Within DFT (PBEsol), PtRuGeSi in Pm (remark: doubtful) is found to have a density of states within about 0.2 eV of the Fermi level of 0.140 states/eV per atom.
MnPd in Pm-3m was studied in DFT (PBE) (remark: not the ground state), where its volume equals 15.4 Å³ per atom. As measured, MnPd (Pm-3m) has a volume of 15.63 Å³/atom (diffraction).
lead bromide in Cmce (under biaxial strain of +1% in the (001) plane) was studied in r2SCAN+rVV10, where its lattice constant a equals 4.503 Å, its lattice constant b equals 7.601 Å, its lattice constant c equals 12.75 Å, its density equals 5.588 g/cm³, its mean distance to the nearest neighbour equals 3.043 Å and its shortest distance from Br to its first shell of neighbours equals 3.043 Å. Experiment gives unstrained PbBr2 (Pnma) a density of 6.66 g/cm³.
Ge in P43212 (+0.75% uniaxial strain along [110]) was studied in GFN1-xTB (tight binding), where its calculated band gap equals 0.49 eV.
MgCr2O4 in Cmc21 (+1% uniaxial strain along [001], other dimensions held) was studied in DFT (PBE), where its mean electron effective mass equals 2.03 electron masses.
Within DFT (PBE), 6H-SiC in P63mc (started as P63mc) is found to have a volume of 10.5 Å³ per atom. In the lab, SiC (P63mc) shows a volume of 10.36 Å³/atom (6-layer polytype, diffraction).
Sr2TiSnO6 in P4/mcc was studied in DFT (PBEsol), where its energy relative to the I4/m order equals 8.106 meV/atom.
Li4Rh2MgPb in R3m was studied in DFT (PBE), where its volume equals 16.0 Å³ per atom.
Within DFT (LDA), MoPBr in P-6m2 (in the MoAsBr lattice) is found to have a density of states within about 0.2 eV of the Fermi level of 0.989 states/eV per atom.
Al4C2Ge in R3m was studied in DFT (PBE), where its volume equals 14.6 Å³ per atom.
Within DFT (PBEsol), Ge4S7Se in P3m1 (in the Sn4S7Se lattice) (remark: doubtful: the gap is so narrow that the bands may be crossed or inverted) is found to have a calculated smallest direct gap of 0.138 eV.
Within DFT (r2SCAN), Be5Sc in P6/mmm (-1.5% biaxial strain in the (0001) plane) is found to have a density of states within about 0.2 eV of the Fermi level of 0.261 states/eV per atom, an energy relative to the unstrained cell of 4.121 meV/atom and a mean in-plane stress, positive in tension of -4.168 GPa.
Within PET-OMat-S (machine-learned potential), CaHgFe4O8 in R3m is found to have an elastic constant C44 of 44.50 GPa, a Poisson's ratio (Hill average) of 0.320, a longitudinal speed of sound in a polycrystal of 5.827 km/s, a transverse speed of sound in a polycrystal of 2.996 km/s and an elastic Debye temperature of 430.0 K.
TaNbP2 in Imm2 was studied in DFT (PBEsol) (remark: doubtful), where its shear modulus (Hill average) equals 110.1 GPa, its Young's modulus (Hill average) equals 281.3 GPa, its Poisson's ratio (Hill average) equals 0.278, its longitudinal speed of sound in a polycrystal equals 6.308 km/s, its transverse speed of sound in a polycrystal equals 3.499 km/s and its elastic Debye temperature equals 465.4 K.
Ba3HfSn2O9 in P-3m1 was studied in DFT (PBE) (remark: doubtful: it includes the strain energy of another functional's geometry), where its formation energy equals -2.58 eV per atom.
GdY in R-3m (in the LaY lattice) was studied in WC, where its density of states within about 0.2 eV of the Fermi level equals 2.091 states/eV per atom, its mean Fermi velocity equals 2.261 10⁵ m/s, its spin polarisation near the Fermi level equals -20.91 % and its largest spin moment on one atom equals 7.089 μB.
WCu in R-3m was studied in DFT (PBEsol), where its volume equals 13.9 Å³ per atom.
Within WC, a two-dimensional crystal of WMo3SSe7 (under an in-plane biaxial strain of +1%) (remark: doubtful) is found to have a hole mass (harmonic mean over directions) of 0.530 m_e.
Within AM05, AgBi2 in R-3m is found to have a formation energy of 0.15 eV per atom.
Within DFT (PBEsol), GaAl5N3P3 in Cm (under biaxial strain of +1% in the (001) plane) is found to have a lattice constant a of 12.68 Å, a lattice constant b of 3.513 Å, a lattice constant c of 8.432 Å, a density of 3.136 g/cm³, a mean distance to the nearest neighbour of 2.061 Å and a shortest distance from P to its first shell of neighbours of 2.242 Å.
CaLa4CdSe8 in I-4 was studied in DFT (PBE), where its volume equals 26.6 Å³ per atom.
Ti2SiGe in Pmmm (+3.38% [001]/[010] shear strain) was studied in DFT (PBE), where its calculated band gap equals 0.00 eV.
Within DFT (PBEsol), Ta3Al3C5 in P63/mmc (at 20 GPa) is found to have a change in volume of -6.829 %.
Sn3SiS2Se6 in P-3m1 was studied in DFT (PBEsol), where its calculated band gap equals 0.24 eV.